DFT results

When Sr2CoGaO5 (Cc) is calculated with DFT (r2SCAN), the theoretical min. direct gap is 0.80 eV.
When the lithium aluminum carbide LiAlC (Pnma) (compare: mixture) is calculated with PBE against the same mixture, the PBE energy relative to the mixture of competing phases is -11 meV/atom.
We ran r²SCAN+rVV10 on Y2TcS4 (Cmc21, no. 36) and found that its theoretical min. direct gap is 0.49 eV.
When intermetallic Y$_{6}$Ni$_{2}$In (Immm) is calculated with DFT (r2SCAN), the net magnetic moment μ is 0.00 μB per atom.
When NaGeCl$_{3}$ (P2$_{1}$3) is calculated with r²SCAN+rVV10, the E$_{f}$ is -1.41 eV atom⁻¹.
When the lanthanum iridium phosphide LaIr$_{2}$P$_{2}$ (P4/nmm) is calculated with DFT (r2SCAN), the net magnetic moment μ is 0.00 μB per atom.
When the sodium barium lutetium oxide NaBa$_{2}$Lu$_{5}$O$_{10}$ (P2$_{1}$/c) is calculated with hybrid DFT (HSE06), the density is 8.38 g/cm3 and the decomposition energy ΔE$_{d}$ (compound minus competing phases) is 53 meV/atom.
When V$_{2}$(BO$_{3}$)(CO$_{3}$) (P2/c) is calculated with DFT (r2SCAN), the volume is 9.3 A^3/atom.
We ran DFT (r2SCAN) on the lithium rhodium hydride LiRhH (P4/mmm) and found that its E$_{f}$ is -0.23 eV atom⁻¹.
When Mn$_{2}$FeSbO$_{6}$ (R3) is calculated with r²SCAN+U, the site magnetic moment (max.) is 4.17 Bohr magnetons, the saturation magnetisation μ_0M_s is 0.51 T and the E(lowest non-FM order) − E(FM) is -99 meV per magnetic atom. When Mn2FeSbO6 (ilmenite-type, Fe/Sb disordered, R-3) is measured, the saturation moment per atom is 0.435 μB (ceramic, 10 K, SQUID magnetometry).
When BaCO3·H2O (P21/m) is calculated with hybrid DFT (HSE06), the theoretical bandgap is 6.20 eV.
We ran hybrid DFT (HSE06) on IrSbSe (Pca2$_{1}$) and found that its theoretical min. direct gap is 1.97 eV.
When the sodium iron gold oxide NaFe$_{4}$Au$_{3}$O$_{12}$ (Cc) is calculated with DFT (r2SCAN), the volume is 10.5 A^3/atom.
When intermetallic HfIr$_{2}$ (Pnma) is calculated with DFT (r2SCAN), the E$_{f}$ is -0.85 eV atom⁻¹.
When iron(II,III) oxide (Fe$_{3}$O$_{4}$) (Imma) is calculated with r²SCAN+rVV10, the volume is 10.3 A^3/atom. As measured, Fe3O4 (Fd-3m) has a volume of 10.54 Å³/atom (12 K, diffraction).
When the cesium rubidium selenide CsRbSe$_{2}$ (P$\bar{6}$2m) is calculated with r²SCAN+rVV10, the density is 3.80 g/cm3, the decomposition energy ΔE$_{d}$ (compound minus competing phases) is 24 meV/atom and the cohesion energy is 2.88 eV atom⁻¹.